Formula & Space group & Case & Functional & Remark & Result & observed \\
\hline
orthorhombic Rb2TaNbO6 & Pmm2, no. 25 & external pressure of 10 GPa & DFT (r2SCAN) & - & longest distance from Nb to its first shell of neighbours 2.062 Å; change in volume -6.685 % & - \\
trigonal Ga2AlP2As & P3m1, no. 156 & - & DFT (PBE) & - & lattice constant a 3.948 Å; lattice constant c 9.676 Å; density 3.856 g/cm³; mean distance to the nearest neighbour 2.401 Å & - \\
hexagonal LaIr3Si2 & P6/mmm, no. 191 & external pressure of 2.5 GPa & rev-vdW-DF2 & - & calculated band gap 0.0 eV & - \\
In3GaSe4 & I-42m & - & DFT (PBE) & - & volume 28 Å³ per atom & - \\
trigonal ZrS2 & P-3m1, no. 164 & - & PBE+D3(BJ) & - & mean electron effective mass 0.58 electron masses & - \\
rhombohedral ordered Cs0.5K0.5Br & R-3m, no. 166 & external pressure of 2 GPa & DFT (PBEsol) & - & lattice constant a 4.645 Å; lattice constant c 23.37 Å; density 3.785 g/cm³; mean distance to the nearest neighbour 3.255 Å; mean distance from the Br site to its 6 nearest neighbours 3.319 Å & - \\
orthorhombic AuCu2Sn & Amm2, no. 38 & +1% isotropic strain within the (001) plane & DFT (PBE) & - & longest distance from Sn to its first shell of neighbours 3.090 Å; strain normal to the (001) plane -1.774 % & - \\
tetragonal BaSrHf2O6 & P4/mmm, no. 123 & - & vdW-DF & - & calculated smallest direct gap 4.057 eV & - \\
PbSiCSn & P3m1 & - & DFT (r2SCAN) & doubtful & density of states within about 0.2 eV of the Fermi level 0.280 states/eV per atom & - \\
tetragonal Co3Cu & I4/mmm, no. 139 & - & DFT (PBEsol) & - & net magnetic moment 1.2 μB per atom & - \\
orthorhombic TiVO4 & Cmmm, no. 65 & +1.5% isotropic strain within the (100) plane & DFT (r2SCAN) & - & calculated band gap 0.0 eV & - \\
rhombohedral SrSc2NbO6 & R32, no. 155 & - & DFT (PBE) & - & volume 13 Å³ per atom & - \\
monoclinic ZrHfCN & Cm, no. 8 & +3% isotropic strain within the (010) plane & CHGNet 0.3.0 (machine-learned potential) & - & energy relative to the unstrained cell 20.97 meV/atom; mean in-plane stress, positive in tension 9.059 GPa & - \\
orthorhombic Mg3SeTe2 & Imm2, no. 44 & +3% strain applied along the [100] axis & GLLB-SC & - & calculated smallest direct gap 4.400 eV & - \\
monoclinic ordered RuGe0.5Si0.5 & P2_1, no. 4 & -3% biaxial (001) strain at constant perpendicular cell length & SevenNet-l3i5+D3(BJ) (machine-learned potential) & - & energy relative to the unstrained cell 35.69 meV/atom; mean in-plane stress, positive in tension -16.14 GPa & - \\
InAu3O2 & Pmma & - & DFT (r2SCAN) & doubtful & formation energy -0.2 eV per atom & - \\
GeSi2N4 & Pm & -1.5% biaxial strain in the (100) plane & DFT (PBE) & - & mean electron effective mass 0.41 electron masses & - \\
orthorhombic tridymite (SiO2) & C222_1, no. 20 & +0.75% strain applied along the [100] axis & rigid-ion Morse (force field) & - & volume 15 Å³ per atom & unstrained SiO2 (C2221): volume 15.08 Å³/atom (diffraction) \\
monoclinic Ni2Ag2F7 & C2/m, no. 12 & - & PBE+U & - & formation energy -1.9 eV per atom & - \\
Ti2Sn3O10 & Cmmm & - & DFT (r2SCAN) & - & volume 11 Å³ per atom & - \\
cubic perovskite SrTiO3 & - & - & SevenNet-0 (machine-learned potential) & without LO-TO splitting & highest zone-center phonon frequency 498 cm⁻¹ & highest zone-centre phonon 546 cm⁻¹ (cubic perovskite, earlier experimental reports) \\
trigonal TiCoNiSi6 & P3m1, no. 156 & external pressure of 5 GPa & DFT (PBE) & - & change in volume -3.202 % & - \\
tetragonal Ti2Ru3RhAl2 & P4/mmm, no. 123 & +2% isotropic strain within the (001) plane & DFT (PBEsol) & - & volume 14 Å³ per atom & - \\
trigonal PbZn5S6 & P3m1, no. 156 & fixed CdZn5S6 cell & PBE0 & - & calculated smallest direct gap 2.914 eV & - \\